Computed values

PbBrI (P3m1, no. 156), (0001)-plane biaxial strain: -0.8% / GW (G₀W₀@PBE) / computed electronic band gap 3.39 eV
Ti6ZnSn (P-6m2, no. 187), (11-20)-plane biaxial strain: -0.5% / PBEsol / computed electronic band gap 0.00 eV
NbWS2Se2 (P-6m2, no. 187), in the ReWS2Se2 lattice / rev-vdW-DF2 / computed electronic band gap 0.00 eV
alpha-SnO / r²SCAN+rVV10 / computed electronic band gap 0.23 eV; vs measured: band gap 0.7 eV (indirect, approximate)
InGaAl2S5O (P1, no. 1), (001)-plane biaxial strain: +1.5% / HSE06 / computed electronic band gap 2.25 eV
Li2GaAlO4 (C2/m, no. 12), (001)-plane biaxial strain: +1% / HSE06@PBE / computed electronic band gap 6.22 eV
Ge2Bi2Te5 (R3m, no. 160), (0001)-plane biaxial strain: +1.5% / PBE0 (remark: doubtful: the step to a band edge, which was taken from another method's bands, may not hold here) / computed electronic band gap 0.74 eV
Mo (Im-3m, no. 229), -1.2% strain applied along the [111] axis / LDA / computed electronic band gap 0.00 eV; vs measured: unstrained Mo (Im-3m): band gap 0 eV (a metal, no gap)
CdGeAs2 (Aem2, no. 39), under biaxial strain of +1.6% in the (100) plane, other dimensions fixed / r²SCAN+rVV10 / computed electronic band gap 0.00 eV; vs measured: unstrained CdGeAs2 (phase not stated): band gap 0.53 eV (crystalline state, from electrical measurements)
SrCu2Ga (R-3m, no. 166), +1% strain applied along the [0001] axis / PBE / computed electronic band gap 0.00 eV
GaNbO4 (Pmc2_1, no. 26), under +1.5% shear between [100] and [010] / PBEsol / computed electronic band gap 2.07 eV
ordered Mg0.4Zn0.6O (C2/m, no. 12) / PBE / computed electronic band gap 1.59 eV; vs measured: Mg0.4Zn0.6O (alloy, wurtzite, P63mc): optical gap 4.35 eV (film, 298 K, direct-gap plot, excitonic edge, barrier layer, optical transmittance)
ZrS2, two-dimensional structure, +1.5% uniaxial strain along the shortest lattice vector, other dimensions fixed / HSE06 / computed electronic band gap 1.90 eV
Bi2Te3, two-dimensional structure / HSE06@PBE / computed electronic band gap 1.39 eV
SnCd2F6 (Cmmm, no. 65) / PBE / computed electronic band gap 2.10 eV
MgHg2STe2 (P3m1, no. 156) / r²SCANh (remark: doubtful: the run may have ended in a false, metastable or unconverged electronic or spin state) / computed electronic band gap 0.25 eV